Computed values

Within PBEsol, monoclinic HfTiNb2N4 in No. 10 (under uniaxial strain of -2% in the [010] direction) is found to have a cell length a of 5.354 angstrom, a unit-cell parameter b of 3.024 angstrom, a c-axis length of 5.402 angstrom, a density ρ of 9.392 g/cm^3, an average nearest-neighbor distance of 2.154 angstrom and a shortest center-to-vertex distance in the Nb coordination polyhedron of 2.184 angstrom.

rhombohedral InAlO3 in No. 161 ((0001) in-plane biaxial strain of -1%) was studied in PBEsol, where its cell length a equals 5.099 angstrom, its c-axis length equals 13.44 angstrom, its density ρ equals 6.250 g/cm^3, its average nearest-neighbor distance equals 1.925 angstrom, its shortest center-to-vertex distance in the In coordination polyhedron equals 2.094 angstrom and its longest In–X distance (X = first-shell neighbor) equals 2.276 angstrom.

Within PBEsol, calcite-type ferrous carbonate ((0001) in-plane biaxial strain of +1.6%) is found to have a cell length a of 4.750 angstrom, a c-axis length of 14.60 angstrom, a density ρ of 4.046 g/cm^3, an average nearest-neighbor distance of 1.462 angstrom, a shortest center-to-vertex distance in the Fe coordination polyhedron of 2.127 angstrom and a longest Fe–X distance (X = first-shell neighbor) of 2.127 angstrom. As measured, unstrained FeCO3 (siderite, R-3c) has a = 4.689, c = 15.373 Å and a density of 3.96 g/cm³ (pure FeCO3).

cubic Pt3Hg in No. 221 was studied in r2SCAN, where its cell length a equals 4.040 angstrom, its density ρ equals 19.80 g/cm^3, its average nearest-neighbor distance equals 2.856 angstrom, its shortest center-to-vertex distance in the Pt coordination polyhedron equals 2.856 angstrom and its longest Pt–X distance (X = first-shell neighbor) equals 2.856 angstrom.

rhombohedral CdV2B2O7 in No. 167 was studied in PBE+U, where its cell length a equals 4.999 angstrom and its c-axis length equals 49.07 angstrom.

Within PBEsol, monoclinic Mg3CdO4 in No. 8 (at a pressure of 6 GPa) is found to have a cell length a of 10.58 angstrom, a unit-cell parameter b of 3.518 angstrom, a c-axis length of 10.63 angstrom, a density ρ of 4.415 g/cm^3, an average nearest-neighbor distance of 2.027 angstrom and a shortest center-to-vertex distance in the Cd coordination polyhedron of 2.116 angstrom.

hexagonal LiIr in No. 187 was studied in PBEsol, where its cell length a equals 2.638 angstrom, its c-axis length equals 4.363 angstrom, its density ρ equals 12.58 g/cm^3 and its average nearest-neighbor distance equals 2.638 angstrom. Experimentally, it has a = 2.649, c = 4.397 Å (diffraction).

Within PBEsol, orthorhombic NbWV2O8 in No. 35 (NM calculation) is found to have a cell length a of 6.659 angstrom, a unit-cell parameter b of 6.685 angstrom, a c-axis length of 5.646 angstrom, a density ρ of 6.694 g/cm^3 and an average nearest-neighbor distance of 1.938 angstrom.